| compound | symmetry | system | theory | result | observed |
|---|---|---|---|---|---|
| LaPbPd6 | P4/mmm, No. 123 | - | DFT-r2SCAN | average volume per atom 17.8 Å3/atom | - |
| AlGa6PSb6 | Imm2, No. 44 | ε_biax = -1% in the (001) plane | DFT-HSE06 | m_e* 0.07 m₀ | - |
| Mg4Pt2Ag | R-3m | -2.4% biaxial strain in the (0001) plane | LDA (VWN) | average DOS within approximately ±0.2 eV of the Fermi level 0.358 states/eV per atom | - |
| NiPSbZr2 | P63/mmc, No. 194 | - | MACE-MPA-0 (machine-learned potential) | lowest optical phonon frequency at Γ (imaginary shown as negative) 70.34 cm-1 | - |
| AgGdS2 | I41md, No. 109 | - | DFT-r2SCAN | hole effective mass m_h* harmonically averaged over directions 0.570 m₀; largest single-site spin moment (m_max) 6.947 μB | - |
| ScPt5As | P4/mmm | on the lattice of ScPt5P | MACE-MPA-0 (machine-learned potential) | bulk modulus B 265 GPa | - |
| N | P63/mmc | - | DFT (LDA) | calculated direct band gap 6.307 eV | N2 (Pa-3): optical gap = 8.5 eV (film, 6 K, VUV absorption) |
| BiPd2Y | Pm-3m, No. 221 | - | SevenNet-0 (machine-learned potential) | isotropic shear modulus μ (Hill approximation) 16.14 GPa; Hill-averaged Young's modulus 45.64 GPa; maximum phonon frequency at Γ (simulation cell) 187.4 cm-1; energy per atom referenced to the Fm-3m atomic arrangement 130.4 meV per atom; Poisson's ratio (Voigt–Reuss–Hill average) 0.414 | - |
| PtFe | R-3m | - | DFT (LDA) | magnetization M 1.57 Bohr magnetons per atom | PtFe (L1_0, P4/mmm): saturation moment per atom = 1.7 μB (approximate value, magnetometry) |
| CoPt3 | P4/nmm, No. 129 | - | PET-OMat-S (machine-learned potential) | average volume per atom 14.5 Å3/atom | CoPt3 (Pm-3m): volume = 14.06 Å³/atom (diffraction) |
| ErNbO6Pb2 | Fm-3m, No. 225 | - | DFT-PBEsol | heat of formation -2.25 eV atom⁻¹ | - |
| Gd6As2P3Te | C2/m | - | DFT-PBEsol | magnetization M 3.50 Bohr magnetons per atom | - |
| Au8BiIn2 | P-1, No. 2 | ε_biax = -1.6% in the (100) plane | DFT-PBEsol | average volume per atom 19.6 Å3/atom | - |
| MgPb5Se3Te3 | P3m1, No. 156 | ε_biax = -4.5% in the (11-20) plane | DFT-HSE06 | calculated direct band gap 0.736 eV; energy relative to the unstrained structure 34.35 meV per atom; average in-plane stress (σ_xx + σ_yy)/2 (tensile > 0) -4.424 GPa | - |
| rock-salt HgS | Fm-3m | - | rev-vdW-DF2 | average DOS within approximately ±0.2 eV of the Fermi level 0.487 states/eV per atom; average v_F 5.550 10⁵ m/s; energy relative to the P3221 phase 122.0 meV per atom | - |
| BaN2Zr | R-3m, No. 166 | - | DFT-r2SCAN | elastic modulus C33 355.5 GPa; elastic modulus C44 76.79 GPa; Poisson's ratio (Voigt–Reuss–Hill average) 0.238; v_L (polycrystal) 6.396 km s⁻¹; speed of sound (shear waves, polycrystal) 3.749 km s⁻¹; Debye temperature (elastic) 491.9 K | - |